Calculated properties

Calculations on Al5N2PAs2 (R3m) (at 2 GPa) with PBEsol yield a lowest ω_opt(Γ) (< 0 if imaginary) of 48.59 cm⁻¹.
Calculations on ZrSnO4 (P2_1/c) with HSE06 yield a calculated E_g^dir of 4.400 eV.
With HSE12s, we obtain for BaCuGa2 (R-3m) a D(E) averaged from about 0.2 eV below to about 0.2 eV above E_F of 0.596 states/eV per atom and a Fermi velocity averaged over the Fermi surface of 5.153 10⁵ m/s.
With DD-RSH-CAM, we obtain for CaSnN2 (I-42d) a calculated energy band gap of 2.66 eV. When CaSnN2 (R-3m) is measured, the band gap is 2.3 eV (UV-vis diffuse reflectance).
With PET-MAD-S 1.6 (machine-learned potential), we obtain for LiBaAs (P6_3/mmc) a stiffness matrix element C44 of 29.10 GPa, a Poisson's ratio from the Hill-averaged bulk and shear moduli of 0.185, a longitudinal wave speed c_L in a polycrystal of 4.166 km s⁻¹, a transverse sound velocity v_t of the polycrystalline aggregate of 2.589 km s⁻¹ and a Debye temperature from elastic constants of 282.4 K.
Calculations on silver(II) fluoride (AgF2) (P2_1/c) (+1% biaxial strain in the (001) plane, other dimensions held) with PBEsol yield a D(E) averaged from about 0.2 eV below to about 0.2 eV above E_F of 0.431 states/eV per atom, an E_strain of 1.064 meV per atom and an average in-plane stress (tensile positive) of 1.132 GPa.
With SevenNet-0 (machine-learned potential), we obtain for V2CGa (R-3m) a stiffness matrix element C44 of 49.35 GPa, a Poisson's ratio from the Hill-averaged bulk and shear moduli of 0.366, a longitudinal wave speed c_L in a polycrystal of 6.080 km s⁻¹, a transverse sound velocity v_t of the polycrystalline aggregate of 2.797 km s⁻¹ and a Debye temperature from elastic constants of 408.8 K.
Calculations on Pt7Ni2 (P-31m) (at 5 GPa) with r2SCAN yield a unit-cell parameter a of 4.735 Å, a lattice parameter c of 6.616 Å, a crystal density of 19.17 g cm⁻³, an average nearest-neighbor distance ⟨d_NN⟩ of 2.647 Å, a minimum distance from Pt to its nearest neighbors of 2.644 Å and a maximum first-shell bond length around platinum of 2.849 Å.